Calculated properties

PBE run on AgCo3 in #194 finished: largest spin moment on one atom = 1.765 μB
PBE run on LaGdO3 in #156 finished: largest spin moment on one atom = 6.884 μB
PBE run on VTe2 (vanadium ditelluride), 2D form, two layers, turned 180°, Te over a hollow finished: largest spin moment on one atom = 0.919 μB
HSE06 run on NiClBr, 2D form finished: largest spin moment on one atom = 1.612 μB
PBE run on FeMnS2O8 in #38, 2 + 2 superlattice finished: largest spin moment on one atom = 4.131 μB
LDA+U run on alpha-manganese(II) sulfate finished: largest spin moment on one atom = 4.651 μB; vs expt.: ordered moment = 4.8 μB (for Mn, 4.2 K, neutron powder diffraction)
B3LYP+D3(BJ)-ATM run on GdScO3 (gadolinium scandate) in #164, 2 + 2 superlattice finished: largest spin moment on one atom = 6.809 μB
PW91 run on EuGe2 in P6/mmm finished: largest spin moment on one atom = 7.000 μB
RPBE run on V2Cs2I3Br3 in #164, 2 + 2 superlattice (remark: not the ground state) finished: largest spin moment on one atom = 2.993 μB
HSE03 run on Ni2Mn2SeSTe2 in #156, 1 + 1 superlattice (remark: doubtful) finished: largest spin moment on one atom = 4.313 μB
PBE run on Sr2MnWO6 in Fm-3m finished: largest spin moment on one atom = 3.299 μB; vs expt.: Sr2MnWO6 (P21/c): ordered moment = 4.54 μB (for Mn, 2.4 K, neutron powder diffraction)
r2SCAN+rVV10 run on Cr2Se2Te, 2D form, two layers, turned 180°, Te over Se finished: largest spin moment on one atom = 3.247 μB
LDA run on Bi2MnTe4, 2D form, two layers, parallel, Te over Bi finished: largest spin moment on one atom = 4.007 μB
rev-vdW-DF2 run on CoCl2 (cobalt(II) chloride), 2D form, two layers, parallel, Cl over Co finished: largest spin moment on one atom = 2.482 μB, binding energy of the two layers = 0.228 J/m²
HSE06 run on MnCdO2 in #156 (remark: not the ground state) finished: largest spin moment on one atom = 3.898 μB
RPBE run on YGdO3 in #156 finished: largest spin moment on one atom = 6.947 μB
PBE run on Co2NiIrAl4 in P4/mmm, 1 + 1 superlattice (remark: doubtful) finished: largest spin moment on one atom = 0.123 μB
HSE03 run on PrSbTe in P4/nmm finished: largest spin moment on one atom = 1.905 μB
PBE run on Fe2Ru2NbTaSc2 in #28, 2 + 2 superlattice (remark: doubtful) finished: largest spin moment on one atom = 0.338 μB